r²SCAN predicts that La2TeO6 in P2/c, #13 has a volume of 14.7 Å³/atom.
r2SCAN+rVV10 gives Na2CuVS4 in Fddd, #70 a volume of 20.8 Å³/atom.
r2SCANh gives NaBa23W7TcO48 in F-43m, #216 a volume of 17.0 Å³/atom.
r²SCAN predicts that HfTiNbSnB5 in P-6m2, #187 has a volume of 11.3 Å³/atom.
HSE06 gives LiBaSr2Mg2CuP4 in P3, #143 a volume of 23.1 Å³/atom.
r²SCAN gives TaSiP in P4/nmm a volume of 15.1 Å³/atom.
r2SCAN+rVV10 predicts that SnTe in P63mc, #186 has a volume of 40.1 Å³/atom. When SnTe (Fm-3m) is measured, the volume is 31.55 Å³/atom (diffraction).
r2SCAN+U gives MgAl2TiO6 in R3, #146 a volume of 9.3 Å³/atom.
r²SCAN predicts that In2Hf4N3 in P-3m1, #164 has a volume of 15.3 Å³/atom.
r2SCAN+rVV10 gives HgSn3Se7 in R-3, #148 a volume of 26.6 Å³/atom.
r²SCAN gives CdAl in P63/mmc, #194 a volume of 19.2 Å³/atom.
r2SCAN+rVV10 predicts that Mg4N2S in Fd-3m, #227 has a volume of 14.6 Å³/atom.
r²SCAN gives MgCrN2 in C2/c, #15 a volume of 9.3 Å³/atom.
r²SCAN predicts that YbCoGe2 in Cmcm, #63 has a volume of 17.5 Å³/atom.
HSE06 predicts that Ba3Sc2O5F2 in I4mm, #107 has a volume of 15.7 Å³/atom.
r2SCAN+rVV10 gives Cu2HgSnTe4 in P21/m, #11 (ISPIN = 1) a volume of 29.4 Å³/atom.